First-principles data

| formula | space group | system | theory | remark | result | experimental value |
|---|---|---|---|---|---|---|
| Mg4Sc4ZnAg | Cmmm | - | SevenNet-l3i5 (machine-learned potential) | doubtful: it relaxed to a cell whose proportions differ from the given one's by over 8%; without LO-TO splitting | highest optical phonon frequency at Γ 206 cm⁻¹ | - |
| tetragonal KGaTe$_{2}$ | I$\bar{4}$2d, tetragonal | - | PET-MAD-S 1.6 (machine-learned potential) | - | wavenumber of the lowest-lying optical phonon at the Brillouin zone centre (negative if imaginary) 35.81 cm⁻¹ | - |
| Zn2Cd2Se3Te | Pm | - | DFT (r2SCAN) | - | electron band mass 0.10 mₑ | - |
| rhombohedral Pb$_{2}$Zn$_{3}$Se$_{3}$Te$_{2}$ | R3m, rhombohedral | - | vdW-DF-cx | - | reciprocal of the direction-averaged inverse hole effective mass 0.351 mₑ | - |
| SrClI | P4/nmm | on the lattice of SrBrI | DFT (r2SCAN) | - | ⟨d$_{NN}$⟩ 3.225 Å; avg. NN distance at the Cl site (12 neighbors) 3.521 Å | - |
| TiCo3B | Pm-3m | - | BEEF-vdW | - | compression modulus 210 GPa | - |
| Ta2TiCo9 | P-3m1 | - | EAM (force field) | without LO-TO splitting | highest optical phonon frequency at Γ 341 cm⁻¹ | - |
| Ti2IrSi3 | P4/mmm | - | DFT (PBEsol) | - | wavenumber of the lowest-lying optical phonon at the Brillouin zone centre (negative if imaginary) 82.82 cm⁻¹ | - |
| monoclinic Sn$_{5}$SiGe$_{2}$ | Cm, monoclinic | - | DFT (r2SCAN) | - | theoretical electronic band gap 0.00 eV | - |
| SeO2 | Fdd2 | - | DFT (PBEsol) | - | volume 13.9 Å3/atom | SeO2 (P42/mbc): volume = 14.58 Å³/atom (139 K, diffraction) |
| hexagonal RbZn$_{5}$ | P6/mmm, hexagonal | - | AM05 | - | DOS near E$_{F}$ (about ±0.2 eV) 0.418 states/eV per atom | - |
| tetragonal PtNi$_{3}$Ge$_{2}$ | P4mm, tetragonal | - | DFT (PBEsol) | - | DOS near E$_{F}$ (about ±0.4 eV) 0.286 states/eV per atom | - |
| tetragonal K$_{3}$NbO$_{4}$ | I4/mmm, tetragonal | - | optB88-vdW | - | volume 16.2 Å3/atom | - |
| Li2RbAs | R-3m | - | MN15-L | - | electron band mass 0.25 mₑ | - |
| tetragonal YSc$_{2}$Ga$_{2}$N$_{5}$ | I4/mmm, tetragonal | - | hybrid DFT (HSE06) | - | ΔH$_{f}$ -1.08 eV atom⁻¹ | - |
| MgPb2SnS4 | P2/m | - | LC-ωPBE | - | theoretical electronic band gap 3.93 eV | - |
| orthorhombic YNiIn$_{2}$ | Cmcm, orthorhombic | - | optB88-vdW | doubtful: it includes the strain energy of another functional's geometry | ΔH$_{f}$ -0.46 eV atom⁻¹ | - |
| cubic LuH$_{2}$ | - | - | LAK | - | volume 10.6 Å3/atom | volume = 10.62 Å³/atom (diffraction) |
| BeZn4Se2Te3 | Cm | at 1 GPa | DFT (PBEsol) | doubtful | average high-frequency dielectric constant 8.204; long-wavelength index of refraction (isotropic average) 2.864 | - |
| hexagonal ScZrN | P$\bar{6}$m2, hexagonal | +1.5% biaxial (11$\bar{2}$0) strain at constant perpendicular cell length | PET-MAD-S 1.6 (machine-learned potential) | - | strain energy 5.863 meV per atom; average in-plane stress (tensile positive) 3.902 GPa | - |
| tetragonal V$_{7}$Pt | I4/mmm, tetragonal | - | DFT (r2SCAN) | - | ΔH$_{f}$ -0.27 eV atom⁻¹ | - |
| orthorhombic CoNiAl$_{2}$ | Pmc2$_{1}$, orthorhombic | - | hybrid DFT (HSE06) | doubtful: it relaxed to a cell whose proportions differ from the given one's by over 8% | DOS near E$_{F}$ (about ±0.2 eV) 0.366 states/eV per atom | - |
| cubic ScReNi$_{4}$ | F$\bar{4}$3m, cubic | - | DFT (r2SCAN) | - | wavenumber of the lowest-lying optical phonon at the Brillouin zone centre (negative if imaginary) 82.37 cm⁻¹ | - |
| CsCl-type CoGa | - | - | LAK | - | theoretical electronic band gap 0.00 eV | - |